Simulation summary

Formula; Space group; System; Method; Remark; Result; expt.
Zn2SnSiBi4; I-4; -; r2SCAN meta-GGA; -; density of states N(E) averaged over approximately E_F ± 0.2 eV 0.041 states/eV per atom; -
ReW₂S₂Se₄; P3m1, trigonal; -; TPSS; -; density of states N(E) averaged over approximately E_F ± 0.2 eV 0.256 states/eV per atom; -
YAuCu₄; F-43m, cubic; -; HSE06 hybrid DFT; -; density of states N(E) averaged over approximately E_F ± 0.2 eV 0.455 states/eV per atom; -
Fe₂Pd₃Ni₃; Pmmm, orthorhombic; -3% biaxial strain in the (001) plane, other dimensions held; HISS; -; "density of states N(E) averaged over approximately E_F ± 0.2 eV 0.239 states/eV per atom; spin polarization near the Fermi level -21.03 %; largest on-site spin moment 3.509 μB"; -
Pd₃WSe₅; R3, rhombohedral; -; DFT-LDA; -; density of states N(E) averaged over approximately E_F ± 0.2 eV 0.515 states/eV per atom; -
FeB-type zirconium monogermanide; -; at 4 GPa; OFR2; -; density of states N(E) averaged over approximately E_F ± 0.2 eV 0.233 states/eV per atom; -
CaMnO₂; P4/mmm, tetragonal; -; r2SCAN meta-GGA; not the ground state; "density of states N(E) averaged over approximately E_F ± 0.2 eV 0.185 states/eV per atom; Fermi velocity averaged over the Fermi surface 5.364 10⁵ m/s; spin polarization near the Fermi level 13.26 %; largest on-site spin moment 3.507 μB"; -
Hf₂PtGe; P2₁/m, monoclinic; -; HSE06 hybrid DFT; -; density of states N(E) averaged over approximately E_F ± 0.2 eV 0.429 states/eV per atom; -
Ti₂PtTe₆; C2/m, monoclinic; at 6 GPa; HSE06+D3(BJ); doubtful: this method may have relaxed the cell to another structure than the given one; density of states N(E) averaged over approximately E_F ± 0.2 eV 0.333 states/eV per atom; -
Hf3SiC; Cmcm; -0.8% biaxial strain in the (001) plane; DFT (PBEsol); -; "density of states N(E) averaged over approximately E_F ± 0.2 eV 0.531 states/eV per atom; E_strained − E_unstrained 2.421 meV per atom; average of the two in-plane principal stresses (tension taken as positive) -2.714 GPa"; -
NbMoRuCo; F-43m, cubic; -2.4% uniaxial strain along [111]; AM05; -; "density of states N(E) averaged over approximately E_F ± 0.2 eV 1.482 states/eV per atom; Fermi velocity averaged over the Fermi surface 1.881 10⁵ m/s; spin polarization near the Fermi level -27.12 %; largest on-site spin moment 0.412 μB"; -
Ti₂GaN MAX phase; -; +1.6% uniaxial strain along [1-100]; AM05; -; density of states N(E) averaged over approximately E_F ± 0.2 eV 0.422 states/eV per atom; -
uranium digermanide; Cmmm, orthorhombic; +4.5% biaxial strain in the (100) plane, other dimensions held; SOGGA11; -; "density of states N(E) averaged over approximately E_F ± 0.2 eV 1.786 states/eV per atom; spin polarization near the Fermi level 61.98 %; largest on-site spin moment 1.656 μB"; unstrained UGe2 (orthorhombic, Cmmm): ordered moment = 1.5 μB (single crystal, for U)
Nb₃TaMo₄; P4/mmm, tetragonal; -; HSE06 hybrid DFT; -; density of states N(E) averaged over approximately E_F ± 0.2 eV 0.557 states/eV per atom; -
Ti; Pm-3n; -; mTASK; -; "density of states N(E) averaged over approximately E_F ± 0.2 eV 0.918 states/eV per atom; spin polarization near the Fermi level -53.58 %; largest on-site spin moment 0.964 μB"; -
2H-niobium diselenide; P6₃/mmc, hexagonal; +3% uniaxial strain along [1-100]; optB88-vdW; -; "density of states N(E) averaged over approximately E_F ± 0.2 eV 1.010 states/eV per atom; E_strained − E_unstrained 7.263 meV per atom; σ (uniaxial, tension positive) 3.429 GPa"; -